Computed values

Within rev-vdW-DF2, Mo2SeTe3 (P21/m) is found to have a volume per atom of 24.6 Å³/atom.
A 2D slab of scandium sesquitelluride (+1% uniaxial strain along a shortest lattice vector) was studied in HSE06, where its calculated direct gap E_g,dir equals 1.959 eV.
Al4SbAs3 (P-43m, no. 215) was studied in PBE, where its formation energy per atom equals -0.39 eV/atom.
HfGe2SiO8 (P2, no. 3) was studied in SCAN (remark: doubtful), where its hole effective mass m_h* harmonically averaged over directions equals 1.615 mₑ.
Within r2SCAN, SnSiGe2 (P3m1, no. 156) (+1.2% uniaxial strain along [11-20]) (remark: without LO-TO splitting) is found to have a maximum zone-center phonon frequency (no LO-TO splitting) of 383 cm⁻¹.
Ga2Al2N3As (P3m1) (+2.4% shear strain between [0001] and [1-100]) was studied in PBE+D3(BJ) (remark: doubtful: the average over energy may be far from the value at the Fermi level itself, and can even change the other way), where its density of electronic states g(E) within roughly 0.2 eV on either side of the Fermi level equals 0.113 states/eV per atom.
α-quartz SiO2 (P3121) (at 10 GPa) was studied in Vashishta (force field), where its lowest ω_opt(Γ) (< 0 if imaginary) equals 144.6 cm⁻¹.
Within r2SCAN+SOC, wurtzite cadmium(II) sulfide is found to have an elastic constant C44 of 14.84 GPa, a Voigt-Reuss-Hill Poisson ratio ν_VRH of 0.372, a longitudinal acoustic velocity (polycrystalline average) of 4.193 km/s, an isotropic aggregate V_S of 1.894 km/s and a Debye temperature Θ_D from the average sound velocity of 216.4 K. Experiment gives it a C44 of 14.7 GPa (hexagonal, single crystal, 293 K, ultrasonic), a Poisson's ratio of 0.364 (isotropic average of measured elastic constants), a longitudinal speed of sound of 4.5 km/s (single crystal, 300 K, piezoelectrically active mode), a transverse speed of sound of 1.76 km/s and a Debye temperature of 210 K (300 K).
ZnMgO2 (P-4m2, no. 115) (+0.5% biaxial strain in the (001) plane) was studied in WC, where its strain energy equals 0.093 meV per atom and its mean biaxial stress (tension positive) equals 0.483 GPa.
A 2D slab of molybdic oxide was studied in PBE, where its a equals 3.679 Å, its lattice constant b equals 3.929 Å, its mean nearest-neighbour (NN) spacing equals 1.766 Å, its geometric thickness (center to center of the outermost atoms) equals 6.384 Å, its minimum distance from Mo to its nearest neighbors equals 1.680 Å and its maximum first-shell bond length around molybdenum equals 2.193 Å.
Within LDA, wurtzite SiGe (P63mc, no. 186) (+1% uniaxial strain along [1-100]) is found to have a strain energy of 1.048 meV per atom and a uniaxial stress σ (positive in tension) of 1.629 GPa.
Within PBE, L10 iron platinum (P4/mmm, no. 123) is found to have an a of 2.726 Å, a c lattice constant of 3.767 Å, a density of 14.89 g cm⁻³ and a mean nearest-neighbour (NN) spacing of 2.695 Å. As measured, it has a = 2.722, c = 3.7 Å (diffraction). As measured, FePt (tetraferroplatinum, P4/mmm) has a density of 15.07 g/cm³.
Within rSCAN, wolframite-type ScNbO4 (P2/c) is found to have an electron effective mass m* of 1.68 mₑ.
cadmium zirconate (R3c, no. 161) (+0.5% biaxial strain in the (10-10) plane) was studied in HSE06@PBE, where its calculated direct gap E_g,dir equals 4.129 eV.
Hf2ZrMoN4 (P3m1) was studied in PBEsol, where its volume per atom equals 11.4 Å³/atom.
Within PBE, MnPdGa (P-62m) is found to have a net spin moment of 1.28 μB/atom.
Within PBE+D3(BJ), HgPbSeTe (R3m, no. 160) is found to have a volume per atom of 37.4 Å³/atom.
Within PBE, B2AsSb (R3m, no. 160) is found to have a calculated electronic band gap of 0.79 eV.
Within r2SCAN, GaVS4 (Cmmm) (at 10 GPa) is found to have a density of electronic states g(E) within roughly 0.2 eV on either side of the Fermi level of 0.323 states/eV per atom.
Al4PtCo2Ru (Cmmm, no. 65) (-0.5% biaxial strain in the (001) plane) was studied in LDA, where its volume per atom equals 12.1 Å³/atom.
Pb2BiTaS6 (C2/m) was studied in PBE, where its formation energy per atom equals -0.53 eV/atom.
TaNiAl2 (I-4m2) was studied in PBE, where its density of electronic states g(E) within roughly 0.2 eV on either side of the Fermi level equals 0.781 states/eV per atom and its mean magnitude of the group velocity on the Fermi surface equals 3.196 10⁵ m/s.
VTa2C2Si (I4mm, no. 107) was studied in r2SCAN, where its density of electronic states g(E) within roughly 0.2 eV on either side of the Fermi level equals 0.330 states/eV per atom.
Within PET-OMat-S (machine-learned potential), L10 NiPd (P4/mmm) (+2.4% shear strain between [100] and [001]) is found to have a strain energy of 2.444 meV per atom and a shear stress component of 2.470 GPa.